DFT-PBEsol run on A-type Y2O3 [P-3m1] finished: C44 = 87.55 GPa, Poisson's ratio (Hill) = 0.347, longitudinal sound velocity vl (polycrystalline) = 6.234 km s⁻¹, transverse sound velocity vt of the polycrystalline aggregate = 3.014 km s⁻¹, Debye temperature derived from elastic moduli = 426.2 K [observed: Y2O3 (Ia-3): longitudinal speed of sound = 6.931 km/s (polycrystal, 99.7% dense, ultrasonic); Y2O3 (cubic, Ia-3): Poisson's ratio = 0.3 (293 to 1273 K), transverse speed of sound = 3.609 km/s (polycrystal, 298 K, resonance), Debye temperature = 465 K (single crystal)]